## C₁₆H₄Cl₄N₄ in P1̄, at 1 GPa
HSE06+D3 results
lattice parameter a: 5.701 Å
unit-cell parameter b: 6.138 Å
cell length c: 10.19 Å
calculated density: 1.917 g/cc
mean NN distance: 1.313 Å
minimum distance from Cl to its nearest neighbors: 1.702 Å

## intermetallic CoCuIn in I4mm, at 8 GPa
r²SCAN results
lattice parameter a: 2.990 Å
cell length c: 8.843 Å
calculated density: 9.970 g/cc
mean NN distance: 2.512 Å
minimum distance from Cu to its nearest neighbors: 2.459 Å
d_max from Cu to its first coordination shell: 3.166 Å

## YGe2TaO8 in I-4m2, +4.5% uniaxial strain along [001]
GGA-PBEsol results
lattice parameter a: 6.684 Å
cell length c: 6.515 Å
calculated density: 6.196 g/cc
mean NN distance: 1.843 Å
minimum distance from Y to its nearest neighbors: 2.182 Å
d_max from Y to its first coordination shell: 2.449 Å

## TiMnCo4 in F-43m
r²SCAN results
remark: doubtful
lattice parameter a: 6.647 Å
calculated density: 7.657 g/cc
mean NN distance: 2.483 Å

## magnesium zirconium titanium oxide Mg₂ZrTiO₆ in R3
r²SCAN results
lattice parameter a: 5.175 Å
cell length c: 13.99 Å
calculated density: 4.356 g/cc
mean NN distance: 1.970 Å
minimum distance from Ti to its nearest neighbors: 1.893 Å
d_max from Ti to its first coordination shell: 2.095 Å

## Al6N5As in R3
HSE results
lattice parameter a: 5.628 Å
cell length c: 15.66 Å
calculated density: 3.558 g/cc
mean NN distance: 1.943 Å

## CoPtNi2Si5 in Imm2, +4.5% biaxial strain in the (001) plane
r²SCAN results
lattice parameter a: 3.948 Å
unit-cell parameter b: 3.959 Å
cell length c: 15.79 Å
calculated density: 6.886 g/cc
mean NN distance: 2.327 Å
minimum distance from Pt to its nearest neighbors: 2.485 Å

## C₅H₆O₂ in P2₁/c, at 4.5 GPa
r2SCAN+D3(BJ) results
lattice parameter a: 8.327 Å
unit-cell parameter b: 10.27 Å
cell length c: 10.59 Å
calculated density: 1.768 g/cc
mean NN distance: 1.115 Å
minimum distance from C to its nearest neighbors: 1.076 Å
lab value: C5H6O2 (P21/c): a = 9.1 Å (single crystal, 163 K, single-crystal X-ray diffraction, on the paper's own axes)